First-principles data

MS1 predicts that Sn_{Bi} in BiSeI (space group P21/m, #11) (25% Sn substitution) has a theoretical largest gap near EF of 0.770 eV and a theoretical highest occupied to lowest unoccupied eigenvalue gap of 0.000 eV. Experiment gives undoped BiSeI (Pnma) an optical gap of 1.28 eV (optical absorption).

HSE06 gives S_{O} (site 3 of 3) in Na2TeO3 (space group P21/c, #14) (1 out of 24) a theoretical largest gap near EF of 4.283 eV and a theoretical highest occupied to lowest unoccupied eigenvalue gap of 4.283 eV.

HISS predicts that a neutral Se-on-S antisite in Zn4SSeTe2 (space group Pmm2) (32-atom cell) has a theoretical largest gap near EF of 2.256 eV and a theoretical highest occupied to lowest unoccupied eigenvalue gap of 2.256 eV.

HSE06 predicts that Cr substituting for Sn in Sr2SnO4 (space group P42/ncm) (1 in 4) (remark: doubtful) has a theoretical largest gap near EF of 2.472 eV. When undoped Sr2SnO4 (Cmce) is measured, the optical gap is 4.6 eV (roughly, at an unstated temperature, by optical absorption).

HSE06 predicts that ScAgSn2Se4 (space group P2/m) has a theoretical largest gap near EF of 0.691 eV and a theoretical highest occupied to lowest unoccupied eigenvalue gap of 0.691 eV.

mBEEF gives W_{Mo} (site 1 of 2) in Mg3MoO6 (space group R-3, #148) (1 out of 4) a theoretical largest gap near EF of 2.886 eV and a theoretical highest occupied to lowest unoccupied eigenvalue gap of 2.886 eV.

DD-PBE0 predicts that neutral V_{Ba} (6-fold site) in Ba4NiO6 (space group R-3c, #167) (44-atom supercell) has a theoretical largest gap near EF of 1.819 eV, a theoretical highest occupied to lowest unoccupied eigenvalue gap of 0.026 eV, a net spin magnetic moment per cell of 2 μB and a largest local magnetic moment (spin contribution) of 0.314 μB.

BEEF-vdW predicts that Ca substituting for Ag in LaAgOSe (space group P4/nmm) (1 in 8) has a theoretical largest gap near EF of 1.374 eV and a theoretical highest occupied to lowest unoccupied eigenvalue gap of 0.000 eV.